Computed values

1. monoclinic RbPb2Cl5 in P2_1/c, no. 14: GGA-PBE calculated energy band gap 3.65 eV; vs measured: band gap 4.83 eV (monoclinic)
2. Tl2O in R-3m: r2SCAN+rVV10, corrected for spin-orbit coupling formation energy per atom -0.60 eV per atom; vs measured: formation enthalpy -178.7 kJ/mol (298 K)
3. alpha-SnO in P4/nmm, no. 129: BEEF-vdW V/N 19.9 Å³/atom; vs measured: volume 17.48 Å³/atom (diffraction)
4. orthorhombic Na2Ga2GeS6 in Fdd2, no. 43: B3LYP lattice parameter a 12.673 Å, b lattice parameter 23.347 Å, cell parameter along the c axis 7.506 Å; vs measured: a = 12.405, b = 22.73, c = 7.274 Å (single crystal, 293 K, single-crystal X-ray diffraction, on the paper's own axes)
5. monoclinic CuF2: LAK lattice parameter a 3.357 Å, b lattice parameter 4.566 Å, cell parameter along the c axis 5.348 Å, crystallographic angle β 120.88 °; vs measured: a = 3.302, b = 4.56, c = 5.352 Å (295 K, powder X-ray diffraction, on the paper's own axes)
6. cubic Cd4As2I3 in Pa-3, no. 205: optB88-vdW formation energy per atom -0.37 eV per atom
7. kesterite Cu2ZnGeS4, single point on the r2SCAN geometry: r2SCAN's gap plus its shift to 300 K, by r2SCAN's harmonic phonons, and in part a learned potential's expansion of a structure that it relaxed and DFT didn't calculated energy band gap 0.86 eV; vs measured: band gap 2.25 eV (single crystal, spectroscopic ellipsometry at room temperature)
8. RbCaF3 in Pm-3m: HSE06+D3 rigidity modulus μ of the isotropic aggregate 30.1 GPa, aggregate Young's modulus 76.5 GPa, polycrystalline Poisson's ratio ν 0.270, c11 123 GPa, c12 21.8 GPa, c13 21.8 GPa; vs measured: shear modulus 27.28 GPa (perovskite, 298 K, Hill average of measured single-crystal constants, ultrasonic pulse), Poisson's ratio 0.27 (perovskite, 298 K, Hill average of measured single-crystal constants, ultrasonic pulse)
9. CsBiGeS4 in P21/c, on the r2SCAN+rVV10 structure: G₀W₀@HSE06 calculated direct band gap 3.26 eV
10. cubic spinel Ge3N4: r2SCANh c33 425 GPa, c44 253 GPa, c66 253 GPa
11. zircon-type ZrSiO4, single point on the r2SCAN geometry: r2SCAN with independent particles and r2SCAN's gap optical dielectric constant 3.88; vs measured: electronic permittivity 3.84 (zircon, at optical frequencies, approximate)
12. tetragonal YVO4 in I4_1/amd, no. 141: r²SCAN highest Γ-point phonon frequency including LO-TO splitting 968 cm-1
13. monoclinic Ca4GdO(BO3)3 in Cm, no. 8: GGA-PBEsol (remark: of the electrons alone, at long wavelengths) birefringence 0.0340; vs measured: size of the birefringence 0.033 (single crystal, at 1064 nm)
14. orthorhombic EuCdGeSe4 in Ama2, no. 40: r2SCAN+rVV10 (remark: in its own antiferromagnetic order) total magnetic moment per atom 0.00 Bohr magnetons per atom
15. orthorhombic Ruddlesden–Popper La4Ni3O10 in Cmce, no. 64: vdW-DF2 spin moment at the Ni site 0.96 μB
16. K2ReH9 in P-62m: optB88-vdW formation energy per atom -0.30 eV per atom